HgBr2 (P42/nmc, tetragonal), under biaxial strain of -3% in the (001) plane by HSE06@PBE => calculated energy gap 2.45 eV [expt.: unstrained HgBr2 (Cmc21): band gap 3.3 eV]
CdSnAs2 (R-3m, rhombohedral) by PBEsol => calculated energy gap 0.00 eV [expt.: CdSnAs2 (chalcopyrite, I-42d): band gap 0.26 eV (298 K)]